First-principles data

Formula & Symmetry & Case & Functional & Remark & Result & experiment \\
\hline
tetragonal CrIr$_{2}$Rh & I$\bar{4}$m2, No. 119 & - & PBEsol+DMFT & - & largest lasting moment of a d shell in the paramagnet 1.153 μB; largest instantaneous moment of a d shell 2.338 μB & - \\
Ba5Ga2Sb & Fmmm & neutral Sb vacancy, 32-atom cell & HSE06 & - & density of states within about 0.4 eV of the Fermi level 0.785 states/eV per atom & - \\
BaRuRhP2 & I-4m2 & - & HSEsol & - & density of states within about 0.4 eV of the Fermi level 0.288 states/eV per atom & - \\
tetragonal CuTi$_{2}$Te$_{4}$ & I4$_{1}$/amd, No. 141 & $\mathrm{Ag_{Cu}}$ center, 1 out of 4 & r2SCAN & - & lattice constant a 8.088 Å; lattice constant c 11.44 Å; mean distance from the doped site to its 4 nearest neighbours 2.682 Å; change in volume per atom 2.047 % & - \\
tetragonal Y$_{4}$CSn$_{2}$ & I4/mmm, No. 139 & neutral $\mathrm{Va_{Sn}}$ center, relative to the pure elements, supercell of 35 atoms & HSE06 & doubtful: it includes the strain energy of another functional's geometry & formation energy 3.79 eV & - \\
tetragonal silver aluminate & I$\bar{4}$2d, No. 122 & - & PBEsol & - & density 5.528 g/cm³; mean distance to the nearest neighbour 1.915 Å; lattice constant a 4.925 Å; lattice constant c 8.264 Å; mean distance from O to its 4 nearest neighbours 2.064 Å & - \\
tetragonal Ba$_{4}$GeP & P4/mmm, No. 123 & $\mathrm{As_{P}}$ center, 1 out of 4 & r2SCAN & - & density of states within about 0.4 eV of the Fermi level 0.531 states/eV per atom & - \\
cubic YScPt$_{2}$ & Fm$\bar{3}$m, No. 225 & $\mathrm{Hf_{Sc}}$ center, 1 out of 8 & r2SCAN & - & substitution energy 0.57 eV & - \\
orthorhombic lanthanum yttrium oxide & Pnma, No. 62 & (100) facet, 6.0 Å thick film & vdW-DF-cx & - & electron affinity 1.77 eV & - \\
tetragonal MgCo$_{2}$Sn & P4/mmm, No. 123 & $\mathrm{Ga_{Sn}}$ center, 1 out of 8 & PET-OMat-S (machine-learned potential) & - & substitution energy -0.29 eV & - \\
tetragonal ordered Ga$_{0.2}$Al$_{0.8}$As$_{0.4}$Sb$_{0.6}$ & I$\bar{4}$m2, No. 119 & (100) facet, 4.2 Å thick film & HISS & doubtful: it includes the strain energy of another functional's geometry & surface energy 0.58 J/m2 & - \\
triclinic Lu$_{6}$In$_{2}$S$_{7}$O$_{5}$ & P1, No. 1 & - & PBEsol & - & volume 18.9 Å³/atom & - \\
NbW3Se6Te2 & P3m1 & Bi substituting for Te (site 1 of 2), 1 in 6 & r2SCAN+rVV10 & - & substitution energy 1.67 eV & - \\
tetragonal ordered RhNiAs$_{0.5}$P$_{0.5}$ & P4mm, No. 99 & $\mathrm{Cu_{Rh}}$ center (next to 1 P), 1 out of 8 & TM & doubtful: the cell isn't fully relaxed & substitution energy 1.80 eV & - \\
hexagonal Sr$_{2}$CoCuP$_{2}$ & P$\bar{6}$m2, No. 187 & neutral $\mathrm{Va_{Sr}}$ center, 24-atom host supercell & r2SCAN & doubtful & net spin moment of the cell 7 μB & - \\
Y2ZnIn & P4/mmm & (110) surface, 12.7 Å film & HSE06 & - & computed band gap 0.00 eV & - \\
tetragonal CaFeCoC$_{2}$ & I$\bar{4}$m2, No. 119 & $\mathrm{Sr_{Ca}}$ center, 1 out of 5 & TM & - & density of states within about 0.4 eV of the Fermi level 0.427 states/eV per atom & - \\
monoclinic ordered Si$_{0.5}$Sn$_{0.5}$ & C2, No. 5 & $\mathrm{Sb_{Sn}}$ center (site 3 of 5), 1 out of 15 & r2SCAN & doubtful & substitution energy 0.51 eV & - \\
monoclinic Hf$_{3}$PtS$_{8}$ & P2/m, No. 10 & - & r2SCAN+D3(BJ) & doubtful & hole mass (harmonic mean over directions) 0.686 m_e & - \\
orthorhombic In$_{5}$Ge & Cmmm, No. 65 & (010) facet, 8.2 Å thick film & HSE03 & - & density of states within about 0.2 eV of the Fermi level 0.419 states/eV per atom & - \\
tetragonal YZnGa$_{3}$ & I4mm, No. 107 & - & PBEsol & without LO-TO splitting & highest zone-center phonon 273 cm-1 & - \\
tetragonal tungsten(VI) oxide & P$\bar{4}$2$_{1}$m, No. 113 & - & HSE06 & - & computed widest gap near the Fermi level 2.272 eV; computed gap between filled and empty levels 2.272 eV & WO3 (P21/c): band gap 2.7 eV (indirect) \\
CsGdTe4 & P4/nbm & neutral Gd vacancy, 24-atom cell & PBEsol & - & mean outward shift of the defect site's first shell of neighbours -0.015 Å; largest shift of a host atom 0.107 Å & - \\
monoclinic Ni$_{7}$PdAu$_{6}$Al$_{2}$ & C2, No. 5 & - & PET-OMat-S (machine-learned potential) & - & shear modulus (Hill average) 43.03 GPa; Young's modulus (Hill average) 118.5 GPa; highest zone-centre vibration of the computed cell 285.5 cm⁻¹; energy of mixing from Pd4Au3Al and Ni4Au3Al in the I4/mmm structure 9.407 meV/atom; Poisson's ratio (Hill average) 0.378; longitudinal speed of sound in a polycrystal 4.107 km/s & - \\
L12 VPt$_{3}$ & - & - & PBEsol & - & lattice constant a 3.870 Å; density 18.23 g/cm³; mean distance to the nearest neighbour 2.736 Å; shortest distance between two atoms 2.736 Å & a = 3.87 Å (diffraction) \\
orthorhombic ScGeTe$_{4}$ & Cmc2$_{1}$, No. 36 & - & rev-vdW-DF2 & - & formation energy -0.51 eV/atom & - \\
monoclinic Cu$_{2}$ZnGa$_{2}$Se$_{5}$ & Cm, No. 8 & - & MACE-MPA-0 (machine-learned potential) & - & shear modulus (Hill average) 25.26 GPa; Young's modulus (Hill average) 66.15 GPa; highest zone-centre vibration of the computed cell 245.1 cm⁻¹; Poisson's ratio (Hill average) 0.309; longitudinal speed of sound in a polycrystal 4.169 km/s; transverse speed of sound in a polycrystal 2.190 km/s & - \\
Sn2InSbSe5 & Cmc21 & sheet, 2 layers & HSE12s & - & electron affinity 3.68 eV & - \\
tetragonal Ca$_{4}$Bi$_{2}$Sb & I$\bar{4}$2d, No. 122 & neutral $\mathrm{Va_{Bi}}$ center, 28-atom host supercell & r2SCAN & - & density of states within about 0.4 eV of the Fermi level 0.358 states/eV per atom & - \\
tetragonal V$_{5}$W$_{4}$Cr & P4/mmm, No. 123 & (110) facet, 6.4 Å thick film & HSE12s & doubtful: it includes the strain energy of another functional's geometry & surface energy 3.44 J/m2 & - \\
tetragonal ordered Si$_{1.5}$Ge$_{0.5}$C & P$\bar{4}$m2, No. 115 & neutral $\mathrm{F_{i}}$ center, 48-atom host supercell & r2SCAN & - & density of states within about 0.4 eV of the Fermi level 0.152 states/eV per atom & - \\
orthorhombic platinum silicide & - & $\mathrm{Rh_{Pt}}$ center, x_Rh = 25% & LDA & - & density of states within about 0.4 eV of the Fermi level 0.238 states/eV per atom & - \\